{"formula": "Ta2GaSe2", "sg": "R-3m, #166", "case": "under biaxial strain of +0.75% in the (0001) plane", "xc": "r2SCAN+D3(BJ)", "lattice constant a [Å]": 3.286, "lattice constant c [Å]": 31.45, "density [g/cm³]": 9.984, "mean distance to the nearest neighbour [Å]": 2.588, "shortest distance from Se to its first shell of neighbours [Å]": 2.543, "longest distance from Se to its first shell of neighbours [Å]": 2.543}
{"formula": "SrCuSeF", "sg": "P4/nmm", "xc": "GGA-PBEsol", "lattice constant a [Å]": 4.021, "lattice constant c [Å]": 8.729, "density [g/cm³]": 5.861, "mean distance to the nearest neighbour [Å]": 2.477, "measured": "a = 4.063, c = 8.842 Å (diffraction)"}
{"formula": "WMo3P6Sb2", "sg": "Cm, #8", "xc": "r²SCAN", "lattice constant a [Å]": 11.73, "lattice constant b [Å]": 3.222, "lattice constant c [Å]": 10.44, "density [g/cm³]": 7.592, "mean distance to the nearest neighbour [Å]": 2.383, "β of the conventional cell [°]": 91.96}
{"formula": "cubic Laves phase YCo2", "sg": "Fd-3m, #227", "case": "under biaxial strain of -1.6% in the (111) plane", "xc": "GGA-PBEsol", "lattice constant a [Å]": 7.008, "density [g/cm³]": 7.988, "mean distance to the nearest neighbour [Å]": 2.602, "shortest distance from Co to its first shell of neighbours [Å]": 2.450, "longest distance from Co to its first shell of neighbours [Å]": 2.505, "strain normal to the (111) plane [%]": 1.682, "measured": "unstrained YCo2 (MgCu2 type (C15), Fd-3m): a = 7.21 Å"}
{"formula": "Zr3Nb3Ir2", "sg": "Pmm2, #25", "xc": "r²SCAN", "lattice constant a [Å]": 5.229, "lattice constant b [Å]": 5.311, "lattice constant c [Å]": 5.266, "density [g/cm³]": 10.64, "mean distance to the nearest neighbour [Å]": 2.685, "shortest distance from Nb to its first shell of neighbours [Å]": 2.594}
{"formula": "C8H8OSe2", "sg": "P-1, #2", "xc": "HSE06+D3", "lattice constant a [Å]": 7.011, "lattice constant b [Å]": 8.051, "lattice constant c [Å]": 8.209, "density [g/cm³]": 2.183, "mean distance to the nearest neighbour [Å]": 1.226, "shortest distance from C to its first shell of neighbours [Å]": 1.086}
{"formula": "monoclinic BaBiO3", "sg": "C2/m, #12", "xc": "HSE", "lattice constant a [Å]": 10.60, "lattice constant b [Å]": 6.137, "lattice constant c [Å]": 6.182, "density [g/cm³]": 7.973, "mean distance to the nearest neighbour [Å]": 2.244, "β of the conventional cell [°]": 125.3, "measured": "a = 4.354 Å (perovskite, pseudo-cubic cell parameter of monoclinic crystal, powder x-ray diffraction, on the paper's own axes); BaBiO3 (orthorhombic): density = 7.88 g/cm³"}
{"formula": "ScMnRh2", "sg": "P4/mmm, #123", "xc": "GGA-PBEsol", "lattice constant a [Å]": 4.337, "lattice constant c [Å]": 3.126, "density [g/cm³]": 8.634, "mean distance to the nearest neighbour [Å]": 2.673}
{"formula": "Fe5Zn", "sg": "P4/mmm, #123", "xc": "GGA-PBEsol", "lattice constant a [Å]": 2.834}
{"formula": "β-MoB", "case": "-0.8% strain applied along the [010] axis", "xc": "r²SCAN", "lattice constant a [Å]": 3.153, "lattice constant b [Å]": 8.428, "lattice constant c [Å]": 3.090, "density [g/cm³]": 8.636, "mean distance to the nearest neighbour [Å]": 2.083, "shortest distance from B to its first shell of neighbours [Å]": 1.848, "measured": "MoB (Cmcm): a = 3.142, b = 8.496, c = 3.072 Å (on the paper's own axes); unstrained MoB (β, Cmcm): density = 8.4 g/cm³"}
{"formula": "Si4Ge3Sn", "sg": "Cmm2", "xc": "r²SCAN", "lattice constant a [Å]": 7.987, "lattice constant b [Å]": 8.017, "lattice constant c [Å]": 5.667, "density [g/cm³]": 4.109, "mean distance to the nearest neighbour [Å]": 2.421}
{"formula": "HfPtGe", "sg": "Pnma, #62", "case": "under biaxial strain of +1% in the (010) plane", "xc": "r²SCAN", "lattice constant a [Å]": 6.702, "lattice constant b [Å]": 3.923, "lattice constant c [Å]": 7.739, "density [g/cm³]": 14.56, "mean distance to the nearest neighbour [Å]": 2.601, "shortest distance from Hf to its first shell of neighbours [Å]": 2.757, "measured": "HfPtGe (Pnma): a = 6.607, b = 3.954, c = 7.625 Å (powder XRD, on the paper's own axes)"}